Calculated properties

Calculations on ZrRh26 (Fm-3m, #225) with TM yield a density of states within about 0.4 eV of the Fermi level of 1.323 states/eV per atom. With rVV10, we obtain for a two-dimensional (2D) nanosheet of CaPb2Br6 (C2/m, #12) (1L) a mean electron effective mass of 0.45 m_e. With r²SCAN, we obtain for WSiGe (Amm2, #38) a volume of 15 Å³/atom. Calculations on Ni substituting for Pd in Zr3PtPd2Al3 (P31m) (1 in 6) with HSE06 yield a density of states within about 0.4 eV of the Fermi level of 0.467 states/eV per atom. Calculations on a substitutional cadmium impurity at the gold site (Cd_Au) in Sr2AuGe3 (Fmmm, #69) (1 of 4 replaced) with r²SCAN yield a substitution energy of 1.2 eV. With optPBE-vdW, we obtain for a sheet of TiS2 (P63mc) (3 layers) (remark: doubtful: the gap is so narrow that the bands may be crossed or inverted) a calculated band gap of 0.1 eV. When TiS2 (P-3m1) is measured, the band gap is 1.0 eV (film, 1 layer, ARPES). Calculations on a substitutional palladium impurity at the germanium site (Pd_Ge) in Hf3Ge2 (P4/mbm, #127) (1 of 12 replaced) with r²SCAN yield a lattice constant a of 7.133 Å, a lattice constant c of 3.700 Å, a mean distance from the doped site to its 9 nearest neighbours of 2.798 Å and a change in volume per atom of 0.442 %. With HSE06, we obtain for the (11-20) surface of NiCo2Ge2 (P-6m2, #187) (3.9 Å slab) (remark: not the ground state) a work function of 4.7 eV. With PET-OMat-S (machine-learned potential), we obtain for a substitutional lead impurity at the silicon site (Pb_Si) in dihafnium silicide (I4/mcm, #140) (1 of 8 replaced) a substitution energy of 2.8 eV. Calculations on the (001) surface of orthorhombic TlO4Cl (Pnma, #62) (11.2 Å slab) with HSE06 yield a calculated band gap of 6.3 eV. With sX-LDA, we obtain for the (100) surface of Ca2SnS4 (Pbam, #55) (17.6 Å slab) an ionization energy of 6.0 eV. Calculations on YZrAs (I4/mmm, #139) with PET-OMAD-S (machine-learned potential) yield a formation energy of -1.1 eV/atom. With r²SCAN, we obtain for a substitutional magnesium impurity at the manganese site (Mg_Mn) in MnPdCu4 (F-43m, #216) (1 of 4 replaced) a lattice constant a of 6.770 Å, a mean distance from the doped site to its 16 nearest neighbours of 2.850 Å and a change in volume per atom of 0.647 %. With PBEsol, we obtain for As substituting for Si (next to 8 Fe and 2 Si) in Fe5Si3 (I4/mcm) (1 in 12) a density of states within about 0.4 eV of the Fermi level of 0.884 states/eV per atom, a spin polarisation near the Fermi level of -36.38 %, a net spin moment of the cell of 29.84 μB and a largest spin moment on one atom of 1.867 μB. Calculations on the (010) surface of YIrGe (Pnma) (8.5 Å film) with PBEsol yield a work function of 3.8 eV. With BEEF-vdW, we obtain for the neutral iridium vacancy (V_Ir) in HfZrIr4Zn2 (P4/mmm, #123) (supercell of 32 atoms) a density of states within about 0.4 eV of the Fermi level of 0.282 states/eV per atom. Calculations on AlNbO4 (P21212) with HSE06 yield a lattice constant a of 4.491 Å, a lattice constant b of 4.928 Å and a lattice constant c of 5.469 Å. Calculations on a neutral gallium antisite on the arsenic site (Ga_As) (site 2 of 3) in Ga5AlAs6 (P31m, #157) (supercell of 36 atoms) with r²SCAN yield a calculated widest gap near the Fermi level of 0.529 eV and a calculated gap between filled and empty levels of 0.000 eV. With PBEsol, we obtain for the (100) surface of InGa2P3 (C2/m, #12) (6.0 Å slab) a surface energy of 0.8 J/m2. With r²SCAN+rVV10, we obtain for ilmenite NiTiO3 (R-3) (remark: not the ground state) a calculated widest gap near the Fermi level of 2.300 eV and a calculated gap between filled and empty levels of 2.300 eV. Calculations on Rh2P2SeS (P21) with r²SCAN (remark: doubtful) yield a mean electron effective mass of 1.23 m_e. With LDA, we obtain for a neutral In vacancy (site 5 of 6) in In2PSb (Pm) (24-atom cell, from the pure elements) (remark: doubtful: it includes the strain energy of another functional's geometry) a formation energy of 3.1 eV. Calculations on HgZn4S4Se (Imm2, #44) with r²SCAN yield a hole mass (harmonic mean over directions) of 0.372 m_e. With PBEsol, we obtain for a neutral Ga-on-Mg antisite in MgGa2SnO6 (P-3m1) (40-atom cell, from the pure elements) a formation energy of 1.5 eV.